Formula & Space group & Case & Functional & Remark & Result & expt. \\
\hline
1T-HfS2 & P-3m1 & sheet, 3 layers & PBE+D3(BJ) & - & ionization potential 6.30 eV & - \\
Al2GaP3 & Imm2 & (010) facet, 5.8 Å film & r²SCAN & doubtful: it includes the strain energy of another functional's geometry & surface energy 1.12 J/m2 & - \\
3R-CaSi2 & - & (10-11) facet, 9.7 Å film & SevenNet-0 (machine-learned potential) & - & surface energy 0.72 J/m2 & - \\
AlGa3N4 & P-43m & neutral gallium vacancy, 32-atom cell & GGA-PBE & - & net spin moment of the cell 3 μB; largest spin moment on one atom 0.452 μB & - \\
MoWS2Se2 & Pm & - & GFN1-xTB (tight binding) & doubtful: it relaxed to a cell whose proportions differ from the given one's by over 8% & shear modulus (Hill average) 31.10 GPa; Young's modulus (Hill average) 78.26 GPa; Poisson's ratio (Hill average) 0.258 & - \\
PdTeSe & P3m1 & - & PET-MAD-S 1.6 (machine-learned potential) & - & volume 22.7 Å³/atom & - \\
zinc-blende ZnSe & F-43m & - & PET-OMAD-S (machine-learned potential) & - & volume 22.4 Å³/atom & volume = 22.55 Å³/atom (diffraction) \\
1T-TiSe2 & - & nanosheet, 2 layers & PBE+D3(BJ) & - & cleavage energy 0.60 J/m2 & - \\
zinc-blende SiGe & F-43m & (110) surface, 21.8 Å film, hydrogen-capped & GGA-PBE & - & electron affinity 3.64 eV & - \\
Bi3SbTe6 & Cm & nanosheet, 1 layer & HSE06@PBE & - & electron affinity 4.09 eV & - \\
AlGa2P2As & P3m1 & (11-20) facet, 7.9 Å film & GGA-PBE & - & mean distance to the nearest neighbour 2.374 Å; distance between the film's outermost nuclei 6.660 Å; shortest distance between two atoms 2.338 Å & - \\
Pt2Al9 & P21/c & (001) surface, 4.4 Å film & GGA-PBEsol & - & work function 4.39 eV & - \\
rock-salt NbC & Fm-3m & (001) facet, 11.2 Å film & GGA-PBE & - & surface energy 1.42 J/m2 & NbC (Fm-3m): mean surface energy = 2.35 J/m² \\
Zn3MgO4 & Amm2 & (010) facet, 3.9 Å film & GGA-PBEsol & doubtful: the cell's symmetry or starting geometry may have kept it from a lower structure & work function 5.64 eV & - \\
TaHfS2Te2 & P2/m & nanosheet, 1 layer & GGA-PBE & - & work function 4.64 eV & - \\
GaAlP2 & P3m1 & (11-20) facet, 5.8 Å film & GGA-PBE & - & mean distance to the nearest neighbour 2.347 Å; distance between the film's outermost nuclei 4.257 Å; shortest distance between two atoms 2.314 Å & - \\